First-principles data

- C4S6 in #14: TASK theoretical minimum direct band gap 2.360 eV
- SiS2 (silicon(IV) sulfide) in #205: r2SCAN+D4 cell volume per atom 15.5 Å3/atom [observed: SiS2 (I-42d): volume 21.34 Å³/atom (diffraction)]
- CaBi2ZrO6 in #187: DFT (PBEsol) theoretical minimum direct band gap 0.459 eV
- Y4SiO8 in #12, P = 3 GPa: r2SCAN meta-GGA cell volume per atom 13.4 Å3/atom